First-principles data

NbPt2 [No. 139]; rev-vdW-DF2; volume: 16.3 Å³ per atom [measured: NbPt2 (Immm): volume 15.60 Å³/atom (diffraction)]
2H-gallium arsenide; GFN1-xTB (tight binding); volume: 24.1 Å³ per atom [measured: GaAs (F-43m): volume 22.59 Å³/atom (diffraction)]